Computed values

Q: What does HSE06 hybrid DFT give for Mg2PN3 (Cmc21) (-1.2% biaxial strain in the (100) plane)?
A: The calculated bandgap is 5.24 eV.
When unstrained Mg2PN3 (Cmc21) is measured, the band gap is 5.0 eV (powder, diffuse reflectance).

Task: estimate the r2SCAN meta-GGA result for Ca3CuN2O (P4/mmm).
Answer: volume 14.9 Å^3/atom

Task: estimate the r2SCAN meta-GGA result for ScNbRuIn (P4mm) (under uniaxial strain of -0.8% in the [100] direction).
Answer: volume 18.6 Å^3/atom

Q: What does MGGAC give for Co6PtNi (Pmm2)?
A: The total magnetic moment per atom is 1.50 μB per atom.

Q: What does DFT (PBEsol) give for Mn2Rh3Sb (P-3m1) (+3% (0001) biaxial strain)?
A: The total magnetic moment per atom is 1.58 μB per atom.

Task: estimate the r2SCAN meta-GGA result for Hf3FeCo2 (P4/mmm) (remark: doubtful).
Answer: total magnetic moment per atom 0.38 μB per atom

Task: estimate the DFT (PBEsol) result for CoRuAl6 (R3m).
Answer: density of states within about 0.2 eV of the Fermi energy 0.621 states/eV per atom, spin polarization near EF 3.23 % and largest single-site spin moment (m_max) 0.785 μ_B

Q: What does HSE06 hybrid DFT give for PdHg2Zn2 (R-3m) (remark: doubtful: it includes the strain energy of another functional's geometry)?
A: The enthalpy of formation is -0.15 eV atom⁻¹.